Calculated properties

When Sn2STe [Pm] (-1.5% biaxial strain in the (010) plane) is calculated with GGA-PBEsol, the calculated energy gap is 0.00 eV.
When Sr2ZrTiO6 [No. 99] is calculated with rigid-ion Morse (force field), the total-energy difference E − E_P4/mmm is 0.00 meV per atom.
When Na2Li4Cr2O7 [No. 5] is calculated with PBE+U, the lattice constant a is 10.33 Å, the length of lattice vector b is 5.931 Å, the length of lattice vector c is 5.203 Å and the conventional unit cell angle β is 111.6 °.
We ran r²SCAN on BaSrTi2O6 [No. 25] (remark: doubtful: it includes the strain energy of another functional's geometry) and found that its enthalpy of formation is -3.45 eV per atom.
We ran PET-MAD-S 1.6 (machine-learned potential) on Y5Sb3 [No. 193] (+2% uniaxial strain along [1-100], other dimensions held) and found that its E_strain is 4.202 meV per atom and its axial stress under uniaxial loading (tensile positive) is 2.404 GPa.
When SrSnTi2O6 [No. 123] is calculated with vdW-DF-C09 (remark: doubtful), the reciprocal of the direction-averaged inverse hole effective mass is 0.799 m_e.
Experimentally, CsF (Fm-3m) has a volume of 27.11 Å³/atom (diffraction). When NaCl-type CsF is calculated with DFT-LDA, the cell volume per atom is 24.7 Å3/atom.
We ran GGA-PBE on Fe3Pt3Pd2Ni4 [Pmm2] (+2.25% shear strain between [010] and [100]) and found that its density of states within about 0.4 eV of the Fermi energy is 0.971 states/eV per atom, its spin polarization near the Fermi level is -52.00 %, its max. atomic spin moment m_s is 3.155 μB, its E_strain is 2.337 meV per atom and its shear stress is 2.499 GPa.
When a two-dimensional crystal of Sb2S3 is calculated with BLYP+D3, the electron affinity (EA) is 4.65 eV.
We ran r²SCAN on SnWO5 [I4mm] and found that its effective mass of electrons is 1.34 m_e.
When ordered Mg0.25Zn0.75O [No. 8] (-1.2% biaxial strain in the (100) plane) is calculated with GGA-PBEsol, the longest Zn–neighbour distance in the first coordination sphere is 1.980 Å and the strain component in the direction normal to (100) is 1.238 %.
When In3SbTe6 [R3m] is calculated with PBE+D3(BJ), the density of states within about 0.2 eV of the Fermi energy is 0.281 states/eV per atom.
When InP (-1.5% biaxial strain in the (001) plane) is calculated with RPBE, the lowest zone-center optical phonon frequency (negative if imaginary) is 278.7 cm⁻¹.
As measured, Ga0.75Al0.25N (alloy, P63mc) has a band gap of 3.95 eV (film, 106 nm, 300 K, spectroscopic ellipsometry). We ran HSE06@PBE on ordered Ga0.75Al0.25N [No. 8] (+3% biaxial strain in the (100) plane) and found that its calculated minimum vertical band gap is 2.997 eV.
When Al2TaNbO8 [No. 8] (+1% biaxial strain in the (010) plane) is calculated with GGA-PBE (remark: doubtful), the reciprocal of the direction-averaged inverse hole effective mass is 2.992 m_e.
We ran TPSS on Ag2MnSn [Fm-3m] and found that its cell volume per atom is 18.1 Å3/atom.
When AuInCl4 [No. 12] (at 0.5 GPa) is calculated with GW (G₀W₀@PBE), the calculated minimum vertical band gap is 2.488 eV.
We ran PET-MAD-S 1.6+D3(BJ) (machine-learned potential) on Ga3AlSbPAs2 [Pm] (-1.5% biaxial strain in the (001) plane) and found that its E_strain is 4.796 meV per atom and its ⟨σ_∥⟩ (tension positive) is -2.239 GPa.
We ran PET-MAD-S 1.6 (machine-learned potential) on ordered In0.5Ga0.5Sb [No. 156] (-3% biaxial strain in the (10-10) plane, other dimensions held) and found that its lowest zone-center optical phonon frequency (negative if imaginary) is 34.89 cm⁻¹.
We ran DFT-LDA on LiCdPtSn [F-43m] and found that its density of states within about 0.2 eV of the Fermi energy is 0.253 states/eV per atom, its mean magnitude of the group velocity on the Fermi surface is 10.15 10⁵ m/s, its G_H is 34.71 GPa, its isotropic Young's modulus in the Voigt–Reuss–Hill (VRH) scheme is 94.38 GPa, its elastic modulus C11 is 130.2 GPa and its elastic modulus C12 is 102.6 GPa.
When ordered Ga0.75Al0.25As [No. 25] (-1% biaxial strain in the (100) plane) is calculated with GFN1-xTB (tight binding) (remark: without LO-TO splitting), the maximum zone-center phonon frequency (no LO-TO splitting) is 335 cm⁻¹.
We ran GGA-PBE on Au3CuSn4 [No. 10] (-0.8% biaxial strain in the (010) plane) and found that its cell volume per atom is 22.6 Å3/atom.
When MgZn4O5 [R-3m] is calculated with rigid-ion Morse (force field), the lowest zone-center optical phonon frequency (negative if imaginary) is 95.21 cm⁻¹.
We ran SevenNet-l3i5 (machine-learned potential) on InGa2SbN4 [No. 111] (remark: without LO-TO splitting) and found that its maximum zone-center phonon frequency (no LO-TO splitting) is 586 cm⁻¹.